Within HSE, AsBa2Cs2P (P4mm, tetragonal) is found to have a calculated band gap of 1.69 eV.
36H-carborundum (uniaxial strain ε = +4.5% along [0001]) was studied in B1WC, where its calculated band gap equals 2.63 eV. In experiments on unstrained SiC (6H, P63mc), the band gap is 2.86 eV (298 K, indirect).
BrF2Na (R-3m, rhombohedral) (biaxially strained by -1.2% in the (0001) plane) was studied in r²SCAN, where its calculated lowest direct bandgap equals 1.825 eV.
Ag2BaF8Ir (P2/m, monoclinic) (biaxially strained by +3% in the (100) plane) was studied in SevenNet-0 (machine-learned potential), where its volume equals 17.2 A^3/atom.
C4TaW2Zr (C2/m, monoclinic) was studied in optB88-vdW, where its electronic DOS in a window of about ±0.2 eV centered on the Fermi energy equals 0.245 states/eV per atom.
CuHfO3 (R-3, rhombohedral) was studied in MACE-MPA-0 (machine-learned potential), where its elastic stiffness c11 equals 198.6 GPa, its elastic stiffness c12 equals 200.6 GPa, its elastic stiffness c13 equals 96.15 GPa, its elastic stiffness c33 equals 203.2 GPa and its elastic stiffness c44 equals -71.99 GPa.
CoAgNi5 (R3m) was studied in SevenNet-0 (machine-learned potential), where its volume equals 11.8 A^3/atom.
Within GGA-PBEsol, Ge2O7Sr3 (I4/mmm, tetragonal) is found to have a volume of 12.1 A^3/atom.
Within rMS-RPBEl, CrHfPt6 (P4/mmm, tetragonal) is found to have an electronic DOS in a window of about ±0.2 eV centered on the Fermi energy of 0.884 states/eV per atom, a DOS spin polarization near E_F of 44.37 % and a largest local spin magnetic moment μ_spin of 3.228 Bohr magnetons.
Within HSE06+BSE, H6MgPbSr (P3m1, trigonal) (+3.6% [0001]/[1-100] shear strain) is found to have a reflectance at 589 nm of 25.87 % and a n at 589 nm of 3.070.
Ca2P3Pt7Sc (I-4m2, tetragonal) was studied in r²SCAN, where its heat of formation equals -1.16 eV/atom.
AgAlRu3W3 (Pmm2, orthorhombic) was studied in WC, where its electronic DOS in a window of about ±0.2 eV centered on the Fermi energy equals 0.952 states/eV per atom.
C10H8N2 (P21/c, monoclinic) (uniaxial strain ε = +2% along [001]) was studied in r²SCAN+D3(BJ), where its effective mass of electrons equals 4.24 mₑ.
Hg2Pb3SnS6 (P3m1) was studied in HSE (remark: doubtful: it includes the strain energy of another functional's geometry), where its heat of formation equals -0.32 eV/atom.
AlV2 (Cmcm, orthorhombic) was studied in r²SCAN, where its volume equals 13.8 A^3/atom.
Within GGA-PBEsol, dialuminum triselenide (I41md, tetragonal) is found to have an effective mass of electrons of 0.31 mₑ.
C7H4Br2O (P21/m) (+3% biaxial strain in the (010) plane) was studied in r²SCAN+D3(BJ), where its volume equals 13.3 A^3/atom. Experimentally, unstrained C7H4Br2O (P21/m) has a volume of 12.96 Å³/atom (123 K, diffraction).
AgMoPd4 (Pmmm, orthorhombic) was studied in GGA-PBEsol, where its volume equals 14.9 A^3/atom.
Within r²SCAN, FeNi4Pt2 (C2/m, monoclinic) is found to have a heat of formation of -0.10 eV/atom.
CsS2Tm (R-3m, rhombohedral) (biaxially strained by -1% in the (0001) plane) was studied in r²SCAN, where its net magnetization equals 0.50 μ_B/atom.
hafnium(IV) silicate (Cmmm, orthorhombic) was studied in WC, where its volume equals 10.2 A^3/atom. Measurements on HfSiO4 (I41/amd) find a volume of 10.73 Å³/atom (diffraction).
Within BEEF-vdW, SrPdO3 (P63/mmc) (remark: without LO-TO splitting) is found to have a top zone-centre optical mode of 581 cm-1.
Within mBEEF, Ge3Mo2Si3Ti (C2, monoclinic) (+2.4% [010] uniaxial strain, lateral dimensions fixed) is found to have an electronic DOS in a window of about ±0.2 eV centered on the Fermi energy of 0.354 states/eV per atom.
In2Al4PSb5 (P3m1) was studied in B1WC, where its calculated lowest direct bandgap equals 0.445 eV and its median optical transition energy equals 4.211 eV.
Within DFT-LDA, BiHgPSr2 (P21/m, monoclinic) is found to have a volume of 30.0 A^3/atom.
TeTi7 (Fm-3m, cubic) (at 6 gigapascals) was studied in GGA-PBEsol, where its electronic DOS in a window of about ±0.2 eV centered on the Fermi energy equals 1.263 states/eV per atom.
Sr3Nb2O8 (R-3m) was studied in HSE, where its lattice constant a equals 5.967 angstrom, its c-axis length equals 19.99 angstrom, its density equals 4.661 g cm⁻³ and its average nearest-neighbor distance ⟨d_NN⟩ equals 1.978 angstrom.
Within PET-MAD-S 1.6 (machine-learned potential), AsBaLi2P (I4mm, tetragonal) is found to have a shear modulus (VRH average) of 39.96 GPa, a Hill-averaged Young's modulus of 91.63 GPa, an elastic stiffness c11 of 103.7 GPa, an elastic stiffness c12 of 24.34 GPa, an elastic stiffness c13 of 17.68 GPa and an elastic stiffness c33 of 70.12 GPa.
Within rVV10, TaMnSe5 (P21/m) (-0.75% uniaxial strain along [010]) (remark: not the ground state) is found to have a net magnetization of 0.52 μ_B/atom.
α-titanous chloride was studied in rev-vdW-DF2, where its largest local spin magnetic moment μ_spin equals 0.834 Bohr magnetons.
Within HSE, Ge3S2SeSnTe (Cm, monoclinic) is found to have a calculated band gap of 0.31 eV.
Within GFN1-xTB (tight binding), CdPb3Se4 (P4/mmm, tetragonal) (biaxially strained by -2% in the (100) plane) is found to have a volume of 25.3 A^3/atom.